First-principles data

C4H9N (P21/c), +2.25% shear strain between [100] and [010] by r2SCAN+rVV10 (remark: doubtful: the cell may not be fully relaxed) => hole mass (harmonic mean over directions) 2.971 m_e
carbon dioxide-I, +3% [110] uniaxial strain, lateral dimensions fixed by HLE17 (remark: doubtful) => hole mass (harmonic mean over directions) 7.020 m_e
diarsenic triselenide (As<sub>2</sub>Se<sub>3</sub>) (C2/m) by LDA (remark: doubtful) => hole mass (harmonic mean over directions) 0.521 m_e
beta-iron disilicide, under an applied pressure of 6 GPa by PBEsol (remark: doubtful) => hole mass (harmonic mean over directions) 0.261 m_e; vs experiment: FeSi2 (Cmce) at ambient pressure: hole mass 0.9 m_e (multi-band fit to Udono's measured conductivity)
C14H12N2O4 (P-1) by HSE06+D3(BJ) (remark: doubtful) => hole mass (harmonic mean over directions) 3.584 m_e
Mg<sub>6</sub>S<sub>2</sub>Se<sub>3</sub>Te (Pm) by LDA => hole mass (harmonic mean over directions) 0.596 m_e
PbFBr, freestanding sheet by r²SCAN => hole mass (harmonic mean over directions) 0.960 m_e, mean in-plane Young's modulus of the sheet 49.88 N/m
C<sub>12</sub>H<sub>16</sub>Cl<sub>4</sub>N<sub>2</sub>O<sub>6</sub>Pt (P-1), under an applied pressure of 8 GPa by EV93 (remark: doubtful) => hole mass (harmonic mean over directions) 2.601 m_e
Mg<sub>2</sub>Pb<sub>3</sub>Se<sub>3</sub>S<sub>2</sub> (Imm2), [100] axis strained uniaxially by -0.75% by PBEsol => hole mass (harmonic mean over directions) 0.291 m_e, energy relative to the unstrained cell 0.339 meV/atom, uniaxial stress, positive in tension -0.567 GPa
anticotunnite dilithium oxide, under an applied pressure of 12 GPa by r²SCAN => hole mass (harmonic mean over directions) 1.514 m_e
CdZn7Se8 (P3m1) by PBEsol => hole mass (harmonic mean over directions) 0.381 m_e
CsPF4 (C2) by SCAN+rVV10 (remark: doubtful) => hole mass (harmonic mean over directions) 5.333 m_e